orthorhombic Si2N2O [Cmc2_1] | GGA-PBEsol | calculated widest DOS gap near the Fermi level EF 4.838 eV | calculated energy gap between occupied and unoccupied states 4.838 eV
trigonal WTaS2Se2 [P3m1] | GGA-PBE | mean density of states in a window of roughly ±0.4 eV centred on EF 0.352 states/eV per atom
Sn2GeSiO8 [C2] | GGA-PBEsol | a-axis lattice constant 7.030 angstrom | cell length b 7.021 angstrom | unit-cell edge length c 7.669 angstrom | density 4.089 g/cc | mean distance to the closest neighbouring atom 1.741 angstrom | average distance between Sn and its 4 nearest neighbours 1.956 angstrom
tetragonal Ga2Co [P4/mmm], (001) surface plane, 11.4 Å thick film | PET-OMat-S (machine-learned potential) | E_surf 0.98 J/m2
Zn4TeSe2S [P-42m] | SevenNet-l3i5 (machine-learned potential) | shear sound speed (polycrystalline) 2.021 km s⁻¹ | θD^el 233.6 K
TiBr3 [R-3] | PBE+D3(BJ) | a-axis lattice constant 6.297 angstrom | unit-cell edge length c 18.58 angstrom [experimental value: a = 6.47, c = 18.65 Å (α, 298 K)]
rock-salt SrS [Fm-3m], (110) surface, 16.9 Å film | GGA-PBEsol | E_surf 0.90 J/m2
trigonal Al2InP2As [P3m1], (11-20) surface plane, 4.0 Å thick film | LDA | E_vac − E_VBM 5.77 eV
stishovite (SiO2) [P42/mnm], (100) surface, 4.2 Å film | GGA-PBEsol | EA 4.17 eV [experimental value: SiO2 (phase not stated): electron affinity 0.9 eV]
monoclinic BiSbTe3 [P2/m], nanosheet, 2 layers thick | PBE0@PBE | E_vac − E_VBM 5.16 eV
α-Bi2Se3, nanosheet, 3 layers thick | MACE-MPA-0+D3(BJ) (machine-learned potential) | energy of cleavage 0.37 J/m2
trigonal ordered ZrSSe0.5Te0.5 [P3m1], neutral Se antisite on the Te site (Se_Te), 24-atom supercell, referenced to the pure elements | PBE+D3(BJ) | ΔEf -0.69 eV
trigonal ordered In0.5Ga0.5P0.5Sb0.5 [P3m1], (11-20) surface plane, 4.2 Å thick film | GGA-PBEsol | mean distance to the closest neighbouring atom 2.422 angstrom | film thickness (nucleus to nucleus) 2.852 angstrom | separation of the closest pair of atoms 2.301 angstrom
tetragonal ordered HfSiSe0.5S0.5 [P4mm], C substitutional on S (C_S), on 1 of 4 sublattice sites | rev-vdW-DF2 | calculated energy gap between occupied and unoccupied states 0.000 eV
hexagonal MnInO3 [P6_3/mmc], Sn substitutional on Mn (Sn_Mn), 25% Sn substitution | r²SCAN (remark: not the ground state) | net spin magnetisation per cell 12.29 μ_B | maximum site-projected spin moment 3.307 μ_B
tetragonal SnCdS2 [P4/mmm], (110) surface plane, 8.4 Å thick film | PBE+D3(BJ) | E_surf 0.48 J/m2
Sc2InAlN4 [P3m1], (11-20) surface, 6.9 Å film | HSEsol | calculated lowest direct bandgap 2.550 eV
alpha-BeSO4, neutral vacancy on the O sublattice (V_O), 30-atom supercell, referenced to the pure elements | MACE-MPA-0 (machine-learned potential) | ΔEf 3.25 eV
In4AlGa3Sb8 [I-4m2] | PET-MAD-S 1.6+D3(BJ) (machine-learned potential) | bulk elastic modulus 47 GPa
tetragonal NiPtGeSi [P4mm], (110) surface plane, 4.7 Å thick film | LDA (remark: doubtful: it includes the strain energy of another functional's geometry) | E_surf 1.19 J/m2
orthorhombic ordered Zr0.25Ti0.75O2 [Cmmm] | GGA-PBE | E_form -3.10 eV/atom
rhombohedral SnPbSTe [R3m], neutral vacancy on the Sn sublattice (V_Sn), 28-atom supercell, referenced to the pure elements | WC (remark: doubtful: it includes the strain energy of another functional's geometry) | ΔEf 1.90 eV
triclinic W2CuLi2O8 [P-1] | r²SCAN | maximum site-projected spin moment 0.690 μ_B [experimental value: ordered moment 0.65 μB (for Cu, 1.5 K, neutron powder diffraction)]
Ga2NAs [R3m] | GGA-PBEsol | E_form 0.10 eV/atom
monoclinic Cd2P2O7 [C2/m] | GGA-PBE | hole conductivity effective mass (directional harmonic mean) 1.652 m₀
rhombohedral ordered Cd0.5Hg0.5S [R3m], (11-20) surface plane, 4.1 Å thick film | HSE06@PBE | calculated lowest direct bandgap 2.489 eV
rock-salt CsCl [Fm-3m], S substitutional on Cl (S_Cl), on 1 of 16 sublattice sites | r²SCAN | substitution energy E_sub 3.65 eV
rhombohedral CsIO3 [R3m], neutral vacancy on the O sublattice (V_O), 35-atom supercell, referenced to the pure elements | r²SCAN | ΔEf 1.82 eV
monoclinic WMo2ZrTe8 [Pm] | rVV10 | density 7.545 g/cc | mean distance to the closest neighbouring atom 2.806 angstrom | a-axis lattice constant 6.616 angstrom | cell length b 3.588 angstrom | unit-cell edge length c 13.82 angstrom | β angle of the conventional unit cell 93.64 deg
cubic BiRuY [F-43m], neutral vacancy on the Bi sublattice (V_Bi), 24-atom host supercell | GGA-PBE | avg. 1NN radial relaxation around the defect (+ outward, − inward) 0.181 angstrom | largest host-atom relaxation distance 0.280 angstrom
rhombohedral NiCoGeSi3 [R3m], (11-20) surface plane, 7.7 Å thick film | GGA-PBE | mean density of states in a window of roughly ±0.2 eV centred on EF 0.438 states/eV per atom
rhombohedral CdPbTe2 [R-3m] | GGA-PBEsol (remark: doubtful: it includes the strain energy of another functional's geometry) | E_form -0.32 eV/atom